DFT results

- Cd2HgSe2Te (P3m1, No. 156): HSE06 calculated minimum direct band gap 0.439 eV
- PbZn3Se3Te (R3m, No. 160): r²SCAN+rVV10 (remark: doubtful: the gap is so narrow that the bands may be crossed or inverted) calculated minimum direct band gap 0.746 eV
- Rb2KInBr4 (P2/m), -1% uniaxial strain along [001]: HSE06 calculated minimum direct band gap 3.976 eV
- BaCaSn2Te4 (P2/m, No. 10): WC calculated minimum direct band gap 0.977 eV
- ordered Ge0.7Si0.3 (R3m, No. 160), ε_biax = +0.8% in the (11-20) plane: HSEsol calculated minimum direct band gap 1.204 eV, E(ε) − E(0) 1.672 meV/atom, mean in-plane stress σ∥ (positive = tensile) 1.541 GPa
- AgF2H (P6_3/mmc, No. 194), +1.5% shear, axes [1-100] and [0001]: HSE06 calculated minimum direct band gap 3.596 eV
- calcium monoaluminate (P2_1/m, No. 11), +2.4% uniaxial strain parallel to [100]: B1WC calculated minimum direct band gap 6.610 eV
- CdZn3O4 (R-3m), on the lattice of MgZn3O4: r²SCAN calculated minimum direct band gap 1.230 eV [experimental value: CdZn3O4 (alloy, P63mc): band gap 2.46 eV (film, near-band-edge luminescence)]
- TiAuAl (F-43m, No. 216): r²SCAN calculated minimum direct band gap 1.022 eV
- SnHg2ZnTe4 (P3m1, No. 156): evGW0@r²SCAN (remark: doubtful) calculated minimum direct band gap 0.572 eV
- ordered GaTe0.5S0.5 (P6_3mc, No. 186), ε_biax = +1.6% in the (0001) plane: r²SCAN+D4 calculated minimum direct band gap 0.985 eV
- HfTi2S6 (P-31m, No. 162), ε_biax = -0.5% in the (0001) plane: HSE06+D3(BJ) calculated minimum direct band gap 1.470 eV, E(ε) − E(0) 0.581 meV/atom, mean in-plane stress σ∥ (positive = tensile) -1.002 GPa